LuScP2 (space group P4/mmm) by r2SCAN -> cell volume per atom 20 Å³/atom
Na6Nb5SbF36 (space group P1) by optB86b-vdW -> cell volume per atom 14 Å³/atom
Cs2MgBr4 (space group I4/mmm) by r2SCAN -> cell volume per atom 37 Å³/atom
Fe3Al13 (space group R3c) by r2SCAN -> mass density 3.77 g/cm³, energy above the lowest-energy combination of other phases 15 meV atom⁻¹, crystal binding energy relative to isolated atoms 3.95 eV per atom, N(E_F) 0.42 per eV per atom
Pr2PdTiO7 (space group Imma) by PBEsol -> formation energy -2.6 eV per atom
Ta48Ge15Sb (space group P1) by PBEsol -> K_0 213 GPa
PdTi9O20 (space group I-4) by r2SCAN+U -> cell volume per atom 12 Å³/atom
LaYV2O6 (space group P2_1/m) by HSE06 -> calculated E_g^dir 2.79 eV, calculated band-gap energy (incl. SOC) 2.78 eV
MgAs2 (space group I4_122) by r2SCAN+rVV10 -> formation energy -0.4 eV per atom
As4O6 (space group I-43m) by r2SCAN+rVV10 -> formation energy -1.2 eV per atom [observed: As4O6 (monoclinic, P21/c): formation enthalpy -312.8 kcal/mol (298 K)]
PbCdZn4BeIn8Se20 (space group I-4) by r2SCAN+rVV10 -> magnetic moment per atom 0.0 Bohr magnetons per atom
NaCl-type ZrS by r2SCAN -> cell volume per atom 18 Å³/atom [observed: ZrS (P4/nmm): volume 19.88 Å³/atom (diffraction)]
Sr2Ni2ScO4Cl2F (space group Cmcm), (010) surface, against: Si by r2SCAN+rVV10 -> ionization potential (semilocal DFT) 4.75 eV, depth of the conduction band minimum below the vacuum level in semilocal DFT 2.67 eV
Ba4Sr2Mg2MnZrMo2O18 (space group Immm) by r2SCAN+U -> max. atomic moment 2.62 μB, saturation magnetisation μ_0M_s 0.00 T, energy advantage of parallel spin alignment over the best alternative arrangement -3 meV per magnetic atom
Ag2CdGeS4 (space group Pna2_1) by HSE06 -> calculated E_g^dir 2.04 eV, calculated band-gap energy (incl. SOC) 2.02 eV [observed: band gap 2.32 eV (orthorhombic, Pna2_1)]
MgAl2O4 (space group P3m1) by HSE06 -> calculated E_g^dir 6.01 eV